Simulation summary

[DFT-PBEsol] Mn8Sn in I4/mmm: formation energy = 0.04 eV per atom
[DFT-PBEsol] Ge4SeTe3 in Pm: bulk modulus = 45 GPa
[DFT-r2SCAN] CuAl2PS2 in I-4m2: hole mass (harmonic mean over directions) = 0.739 m_e
[MACE-MPA-0+D3(BJ) (machine-learned potential)] C14H8ClNO2 in P212121, at 4.5 GPa (remark: doubtful: it relaxed to a cell whose proportions differ from the given one's by over 8%): volume = 9.2 Å³ per atom [experimental value: C14H8ClNO2 (P212121) at ambient pressure: volume = 10.99 Å³/atom (294 K, diffraction)]
[DFT-PBEsol] Cd2PbO4 in Pbam: density of states within about 0.4 eV of the Fermi level = 0.322 states/eV per atom, shear modulus (Hill average) = 38.96 GPa, Young's modulus (Hill average) = 106.4 GPa, Poisson's ratio (Hill average) = 0.365, longitudinal speed of sound in a polycrystal = 4.575 km/s, transverse speed of sound in a polycrystal = 2.110 km/s
[DFT (LDA)] TaTiRu2 in P4/mmm: volume = 14.6 Å³ per atom
[DFT-r2SCAN] SrCuO6I in P312: lattice constant a = 5.144 Å, lattice constant c = 5.374 Å, density = 5.043 g/cm³, mean distance to the nearest neighbour = 1.964 Å
[PBEsol+DMFT] Co4PtNi3 in C2/m, -2.25% equibiaxial strain in (100): largest lasting moment of a d shell in the paramagnet = 0.982 μB, largest instantaneous moment of a d shell = 1.674 μB, mass enhancement of the quasiparticles = 2.304